{"compound": "HfN", "space_group": "F-43m", "system": "+2.4% biaxial strain in the (001) plane", "experiment": "unstrained HfN (cubic, Fm-3m): density = 13.9 g/cm³", "method": "PBEsol", "crystal density [g/cm^3]": 10.84, "average nearest-neighbor distance ⟨dNN⟩ [Å]": 2.125, "min. Hf–1NN distance [Å]": 2.125, "maximum first-shell bond length around hafnium [Å]": 2.125, "lattice strain perpendicular to the (001) planes [%]": -2.423}
{"compound": "CaMgOS", "space_group": "P2_1/m", "system": "ordered, space group Pm, 50% unlike pairs", "method": "PBEsol", "crystal density [g/cm^3]": 3.042, "average nearest-neighbor distance ⟨dNN⟩ [Å]": 2.328}
{"compound": "Al5Cu3HgMn3", "space_group": "P4mm", "method": "PBEsol", "crystal density [g/cm^3]": 7.189, "average nearest-neighbor distance ⟨dNN⟩ [Å]": 2.577, "cell length a [Å]": 2.826, "Hg-site bond length averaged over the 12 nearest neighbours [Å]": 2.824}
{"compound": "CO2", "space_group": "P4_2/mnm", "experiment": "CO2 (dry ice, Pa-3): density = 1560 kg/m³, or 1.56 g/cm³", "method": "PBEsol", "crystal density [g/cm^3]": 2.717, "average nearest-neighbor distance ⟨dNN⟩ [Å]": 1.463, "cell length a [Å]": 5.010, "unit-cell edge length c [Å]": 2.143, "C-site bond length averaged over the 6 nearest neighbours [Å]": 1.690}
{"compound": "HfMgN2", "space_group": "I-42d", "method": "PBEsol", "crystal density [g/cm^3]": 6.893, "average nearest-neighbor distance ⟨dNN⟩ [Å]": 2.064, "cell length a [Å]": 4.812, "unit-cell edge length c [Å]": 9.606, "Hf-site bond length averaged over the 4 nearest neighbours [Å]": 2.046}
{"compound": "B2InN3", "space_group": "Fmm2", "method": "r²SCAN+rVV10", "crystal density [g/cm^3]": 4.566, "average nearest-neighbor distance ⟨dNN⟩ [Å]": 1.558, "cell length a [Å]": 6.284, "lattice constant b [Å]": 8.473, "unit-cell edge length c [Å]": 4.876, "In-site bond length averaged over the 3 nearest neighbours [Å]": 2.031}
{"compound": "Hf3TiGe4", "space_group": "Cmmm", "method": "PBEsol", "crystal density [g/cm^3]": 9.685, "average nearest-neighbor distance ⟨dNN⟩ [Å]": 2.630, "cell length a [Å]": 7.504, "lattice constant b [Å]": 10.62, "unit-cell edge length c [Å]": 3.761, "Ge-site bond length averaged over the 6 nearest neighbours [Å]": 2.656}
{"compound": "CuPt", "space_group": "C2", "experiment": "CuPt (hongshiite, R-3m): density = 15.75 g/cm³", "method": "PBEsol", "crystal density [g/cm^3]": 16.05, "average nearest-neighbor distance ⟨dNN⟩ [Å]": 2.634, "cell length a [Å]": 4.594, "lattice constant b [Å]": 8.034, "unit-cell edge length c [Å]": 4.592, "conventional unit-cell parameter β [deg]": 108.7}
{"compound": "HfTiN2", "space_group": "P-3m1", "method": "PBE", "crystal density [g/cm^3]": 9.474, "average nearest-neighbor distance ⟨dNN⟩ [Å]": 2.217, "cell length a [Å]": 3.078, "unit-cell edge length c [Å]": 5.432, "Ti-site bond length averaged over the 6 nearest neighbours [Å]": 2.197}
{"compound": "TaNb", "space_group": "P4/nmm", "system": "P4/nmm order with 75% unlike pairs", "method": "PBE", "crystal density [g/cm^3]": 12.50, "average nearest-neighbor distance ⟨dNN⟩ [Å]": 2.863, "cell length a [Å]": 3.316, "unit-cell edge length c [Å]": 13.24}
{"compound": "AlB3P4", "space_group": "Imm2", "method": "PBE+D3(BJ)", "crystal density [g/cm^3]": 2.264, "average nearest-neighbor distance ⟨dNN⟩ [Å]": 1.910, "cell length a [Å]": 3.336, "lattice constant b [Å]": 13.49, "unit-cell edge length c [Å]": 5.975, "mean first-shell distance at the P site [Å]": 1.911}
{"compound": "Cl4Hf", "space_group": "C2/c", "experiment": "Cl4Hf (P2/c): density = 3.9 g/cm³", "method": "PBE+D3(BJ)", "crystal density [g/cm^3]": 3.871, "average nearest-neighbor distance ⟨dNN⟩ [Å]": 2.384, "cell length a [Å]": 12.04, "unit-cell edge length c [Å]": 6.229, "conventional unit-cell parameter β [deg]": 90.24, "Hf-site bond length averaged over the 6 nearest neighbours [Å]": 2.485}
{"compound": "FeNi", "space_group": "Pm-3m", "experiment": "FeNi (tetrataenite, P4/mmm): density = 8.275 g/cm³ (calculated from cell)", "method": "PBEsol", "crystal density [g/cm^3]": 8.599, "average nearest-neighbor distance ⟨dNN⟩ [Å]": 2.431, "cell length a [Å]": 2.807, "Ni-site bond length averaged over the 8 nearest neighbours [Å]": 2.431}
{"compound": "GeS2Sc2Te2", "space_group": "R3m", "system": "pressure: 1.5 GPa", "method": "rVV10", "crystal density [g/cm^3]": 4.424, "average nearest-neighbor distance ⟨dNN⟩ [Å]": 2.666, "mean first-shell distance at the Sc site [Å]": 2.964}
{"compound": "Cs3La3Si2Br4", "space_group": "Cc", "method": "PBE", "crystal density [g/cm^3]": 3.925, "average nearest-neighbor distance ⟨dNN⟩ [Å]": 3.150, "cell length a [Å]": 9.712, "lattice constant b [Å]": 14.08, "unit-cell edge length c [Å]": 15.24, "conventional unit-cell parameter β [deg]": 104.8}
{"compound": "α-Ga2O3", "experiment": "density = 6.4762 g/cm³ (α (corundum type), 297 K, X-ray density), a = 4.982, c = 13.433 Å (powder)", "method": "PBEsol", "crystal density [g/cm^3]": 6.394, "average nearest-neighbor distance ⟨dNN⟩ [Å]": 1.932, "cell length a [Å]": 5.006, "unit-cell edge length c [Å]": 13.46, "minimum Ga–neighbor distance d_min [Å]": 1.932}
{"compound": "RuNiAl4", "space_group": "R-3m", "method": "PBEsol", "crystal density [g/cm^3]": 4.715, "average nearest-neighbor distance ⟨dNN⟩ [Å]": 2.463, "cell length a [Å]": 4.032, "unit-cell edge length c [Å]": 20.09, "Al-site bond length averaged over the 10 nearest neighbours [Å]": 2.714}
{"compound": "SbScSeTe2", "space_group": "Cm", "method": "PBEsol", "crystal density [g/cm^3]": 5.867, "average nearest-neighbor distance ⟨dNN⟩ [Å]": 2.820, "cell length a [Å]": 19.96, "lattice constant b [Å]": 4.070, "unit-cell edge length c [Å]": 7.024, "conventional unit-cell parameter β [deg]": 96.34}
{"compound": "Mg2CuZnO4", "space_group": "P4/mmm", "method": "r2SCAN", "crystal density [g/cm^3]": 5.353, "average nearest-neighbor distance ⟨dNN⟩ [Å]": 2.102, "cell length a [Å]": 4.221, "unit-cell edge length c [Å]": 4.205, "Cu-site bond length averaged over the 6 nearest neighbours [Å]": 2.108}
{"compound": "GaIn2N3", "space_group": "Cmcm", "method": "r²SCAN+rVV10", "crystal density [g/cm^3]": 7.013, "average nearest-neighbor distance ⟨dNN⟩ [Å]": 2.042, "cell length a [Å]": 3.553, "lattice constant b [Å]": 18.89, "unit-cell edge length c [Å]": 4.819, "In-site bond length averaged over the 3 nearest neighbours [Å]": 2.143}
{"compound": "S2Se2TaV", "space_group": "P3m1", "method": "PBE+D3(BJ)", "crystal density [g/cm^3]": 6.585, "average nearest-neighbor distance ⟨dNN⟩ [Å]": 2.454, "cell length a [Å]": 3.299, "unit-cell edge length c [Å]": 12.14, "V-site bond length averaged over the 6 nearest neighbours [Å]": 2.437}
{"compound": "InN2Y", "space_group": "R-3m", "method": "PBEsol", "crystal density [g/cm^3]": 7.183, "average nearest-neighbor distance ⟨dNN⟩ [Å]": 2.375, "cell length a [Å]": 3.409, "unit-cell edge length c [Å]": 15.97, "In-site bond length averaged over the 6 nearest neighbours [Å]": 2.373}
{"compound": "KNaFe4As4", "space_group": "Cmmm", "system": "spins alternating (001) planes", "method": "PBE", "crystal density [g/cm^3]": 5.070, "average nearest-neighbor distance ⟨dNN⟩ [Å]": 2.528}
{"compound": "WPI", "space_group": "P-6m2", "method": "rev-vdW-DF2", "crystal density [g/cm^3]": 9.268, "average nearest-neighbor distance ⟨dNN⟩ [Å]": 2.631, "cell length a [Å]": 3.378, "unit-cell edge length c [Å]": 12.39, "P-site bond length averaged over the 3 nearest neighbours [Å]": 2.448}
{"compound": "rock-salt NTi", "system": "+1.5% (001) biaxial strain", "experiment": "unstrained NTi (Fm-3m): density = 5.43 g/cm³ (theoretical (fully dense) value)", "method": "PBE", "crystal density [g/cm^3]": 5.237, "average nearest-neighbor distance ⟨dNN⟩ [Å]": 2.111, "min. Ti–1NN distance [Å]": 2.111, "maximum first-shell bond length around titanium [Å]": 2.156, "lattice strain perpendicular to the (001) planes [%]": -0.592}
{"compound": "CuMnN2Rb", "space_group": "P-4m2", "method": "PBE", "crystal density [g/cm^3]": 4.604, "average nearest-neighbor distance ⟨dNN⟩ [Å]": 2.191, "cell length a [Å]": 3.617, "unit-cell edge length c [Å]": 6.396, "Mn-site bond length averaged over the 4 nearest neighbours [Å]": 1.999}
{"compound": "Al3C5Rb", "space_group": "Amm2", "method": "PBEsol", "crystal density [g/cm^3]": 1.976, "average nearest-neighbor distance ⟨dNN⟩ [Å]": 1.786, "cell length a [Å]": 6.029, "lattice constant b [Å]": 5.028, "unit-cell edge length c [Å]": 12.55, "Al-site bond length averaged over the 3 nearest neighbours [Å]": 2.188}
{"compound": "SiGe15", "space_group": "P3m1", "method": "r2SCAN", "crystal density [g/cm^3]": 5.128, "average nearest-neighbor distance ⟨dNN⟩ [Å]": 2.442, "cell length a [Å]": 3.984, "unit-cell edge length c [Å]": 26.32, "Si-site bond length averaged over the 4 nearest neighbours [Å]": 2.426}
{"compound": "O6Pb2SnZr", "space_group": "R3m", "system": "pressure: 7.5 GPa", "method": "PBEsol", "crystal density [g/cm^3]": 8.880, "average nearest-neighbor distance ⟨dNN⟩ [Å]": 2.101, "minimum Pb–neighbor distance d_min [Å]": 2.464}
{"compound": "zinc-blende GaP", "space_group": "F-43m", "experiment": "density = 4.13 g/cm³ (theoretical density), a = 5.451 Å (powder X-ray diffraction)", "method": "PBEsol", "crystal density [g/cm^3]": 4.155, "average nearest-neighbor distance ⟨dNN⟩ [Å]": 2.355, "cell length a [Å]": 5.440, "P-site bond length averaged over the 4 nearest neighbours [Å]": 2.355}
{"compound": "Mo3Ru5", "space_group": "R32", "method": "PBEsol", "crystal density [g/cm^3]": 11.47, "average nearest-neighbor distance ⟨dNN⟩ [Å]": 2.492, "cell length a [Å]": 6.806, "unit-cell edge length c [Å]": 8.588, "mean first-shell distance at the Ru site [Å]": 2.780}
{"compound": "InO3Sc", "space_group": "P6_3/mmc", "method": "PBEsol", "crystal density [g/cm^3]": 5.427, "average nearest-neighbor distance ⟨dNN⟩ [Å]": 2.078, "cell length a [Å]": 3.425, "unit-cell edge length c [Å]": 12.52, "Sc-site bond length averaged over the 5 nearest neighbours [Å]": 2.028}